{"formula": "Mg3BN3", "sg": "#176", "xc": "rSCAN", "atomic volume [Å³/atom]": 10.0, "lab value": "Mg3BN3 (P63/mmc): volume 12.46 Å³/atom (diffraction)"}
{"formula": "LaSb2B2N", "sg": "#139", "xc": "r2SCAN", "atomic volume [Å³/atom]": 18.6}